Simulation summary

We ran r²SCAN on the (010) surface of diaspore (HAlO2) in Pnma (5.7 Å film) and found that its electron affinity is 2.38 eV. We ran HSE06@PBE on SnGeSe2 (110) in Cmc2_1 (thickness t = 8.3 Å) and found that its electron affinity is 3.63 eV. When a (100) slab of YNbO4 (yttrium niobium oxide) in P2_1 (thickness t = 10.2 Å) is calculated with GGA-PBEsol, the electron affinity is 4.11 eV. We ran HSE06@PBE on the (010) surface of SrSnS2 in P21/c (11.7 Å film) and found that its electron affinity is 2.00 eV. When a (0001)-oriented slab of Si3N4 (about 7 Å thick, with antimony in place of the outermost nitrogen) is calculated with revTPSS, the electron affinity is 3.66 eV. When the (0001) surface of α-quartz SiO2 in P3221 (5.5 Å film) is calculated with DFT-LDA, the electron affinity is 4.64 eV. Experiment gives SiO2 (phase not stated) an electron affinity of 0.9 eV. When hexagonal GeO2 (0001) (thickness t = 5.8 Å) is calculated with HSE06@PBE, the electron affinity is 5.82 eV. We ran HSE06@PBE on beta-Ga2O3 (100) in C2/m (thickness t = 11.9 Å) and found that its electron affinity is 4.44 eV. Experiment gives it an electron affinity of 4 eV (single crystal, (100) face, photoemission spectroscopy). When a two-dimensional structure of Ga8Se7S in Cm (2 layers thick) is calculated with HSE06@PBE (remark: doubtful), the electron affinity is 3.74 eV. When Tl3Cl2I (11-20) in P-6m2 (thickness t = 9.2 Å) is calculated with DFT-LDA, the electron affinity is 3.16 eV. We ran HSE06@PBE on Ge3Si (11-20) in R3m (slab thickness 8.0 Å, H-passivated) and found that its electron affinity is 3.12 eV. When wurtzite InN (10-10) in P6_3mc (thickness t = 15.5 Å) is calculated with GGA-PBEsol, the electron affinity is 5.07 eV. When InN (P63mc) is measured, the electron affinity is 5.8 eV. We ran DFT-LDA on a two-dimensional structure of WSSe in R3m (2 layers thick) (remark: doubtful) and found that its electron affinity is 3.60 eV. We ran r²SCAN on zinc-blende SiGe (110) in F-43m (slab thickness 7.8 Å, H-passivated) and found that its electron affinity is 3.26 eV. When the (100) surface of SrZnPF in P4/nmm (6.1 Å film) is calculated with PBE0@PBE, the electron affinity is 2.52 eV. When the (100) surface of SnSi in Pmma (6.4 Å film, hydrogen-capped) is calculated with GGA-PBE, the electron affinity is 4.02 eV. We ran GGA-PBE on the (100) surface of In2AlNAs2 in Imm2 (7.7 Å film) and found that its electron affinity is 4.63 eV. When the (010) surface of Na2AgIn3S6 in C2/m (11.3 Å film) is calculated with GGA-PBEsol, the electron affinity is 3.50 eV. When a two-dimensional structure of BiSnSbTe4 in R3m (2 layers thick) is calculated with r²SCAN+rVV10 (remark: doubtful), the electron affinity is 4.26 eV. We ran HSE on the (110) surface of AlSb in F-43m (10.8 Å film) and found that its electron affinity is 4.17 eV. Experiment gives it an electron affinity of 3.6 eV ((110) face, photoelectric threshold minus the band gap). When a (110)-oriented slab of CdSe (cadmium selenide) (about 9 Å thick, with sulfur in place of the outermost selenium) is calculated with HSE06@PBE, the electron affinity is 4.23 eV. When a sheet of 4H-SnS2 in P63mc (1 layer) is calculated with PBEsol+D3, the electron affinity is 5.54 eV. Experiment gives SnS2 (P-3m1) an electron affinity of 4.2 eV. We ran DFT-LDA on the (010) surface of α-V2O5 in Pmmn (11.6 Å film) and found that its electron affinity is 5.87 eV. Experiment gives V2O5 (Pmmn) an electron affinity of 6.46 eV. We ran rev-vdW-DF2 on a sheet of CdCl2-type NiI2 in R-3m (1 layer) (remark: not the ground state) and found that its electron affinity is 5.12 eV. We ran r²SCAN on ThSiO4 (110) in I4_1/amd (thickness t = 5.0 Å) and found that its electron affinity is 2.71 eV. We ran HSE06@PBE on a sheet of AgAlCl4 in C2/m (2 layers) and found that its electron affinity is 3.01 eV. When a two-dimensional structure of rhombohedral WS2 (2 layers thick) is calculated with GGA-PBE (remark: doubtful), the electron affinity is 3.73 eV. We ran revTPSS on a (001) slab of Ba2ZnO3 (barium zinc oxide) in C2/c (thickness t = 18.7 Å) and found that its electron affinity is 1.45 eV. We ran GGA-PBE on Ge4Si (001) in C2/m (slab thickness 11.0 Å, H-passivated) and found that its electron affinity is 3.58 eV. We ran GGA-PBE on a (010) film of CdHgZnTe3 (about 9 Å thick ({100} on the underlying tetragonal axes)) and found that its electron affinity is 4.05 eV. When a two-dimensional structure of Sb2Te3 in R-3m (3 layers thick) is calculated with PBEsol+D3(BJ), the electron affinity is 4.16 eV. When the (100) surface of ZnSnN2 in Pca21 (11.8 Å film) is calculated with PBE+D3(BJ), the electron affinity is 5.01 eV.